Simulation summary

With DFT-r2SCAN, we obtain for C40 moly disilicide a volume of 13.3 Å³/atom. As measured, MoSi2 (I4/mmm) has a volume of 13.42 Å³/atom (diffraction).
Calculations on orthorhombic strontium hafnium sulfide (Sr₂HfS₄) [#61] with r²SCAN+rVV10 yield a volume of 25.7 Å³/atom.
With DFT-r2SCAN, we obtain for rhombohedral Th₃AsN₃ [#160] a volume of 19.6 Å³/atom.
Calculations on orthorhombic silicon monoselenide (SiSe) [#62] with r²SCAN+rVV10 yield a volume of 22.1 Å³/atom.
Calculations on cubic dinickel orthosilicate (Ni₂SiO₄) [#227] with DFT-r2SCAN yield a volume of 9.3 Å³/atom. Experiment gives Ni2SiO4 (Fd-3m) a volume of 9.30 Å³/atom (293 K, diffraction).
With DFT-r2SCAN, we obtain for cubic barium gadolinium copper oxide (Ba₄GdCu₃O₉) [#223] a volume of 15.6 Å³/atom.
Calculations on orthorhombic ZrIr intermetallic [#63] with DFT-r2SCAN yield a volume of 18.3 Å³/atom. In the lab, ZrIr (Pm-3m) shows a volume of 18.26 Å³/atom (diffraction).
Calculations on hexagonal lutetium tantalum oxide (LuTa₇O₁₉) [#188] with DFT-r2SCAN yield a volume of 12.3 Å³/atom.
With DFT-r2SCAN, we obtain for monoclinic cerium yttrium sulfide (CeY₄S₇) [#8] a volume of 23.6 Å³/atom.
With DFT-r2SCAN, we obtain for cubic ThAu₂Cd intermetallic [#225] a volume of 22.5 Å³/atom.
Calculations on monoclinic indium ruthenium oxide (InRuO₄) [#14] with DFT-r2SCAN yield a volume of 11.7 Å³/atom.
With DFT-r2SCAN, we obtain for hexagonal CaGaSn intermetallic [#194] a volume of 25.6 Å³/atom.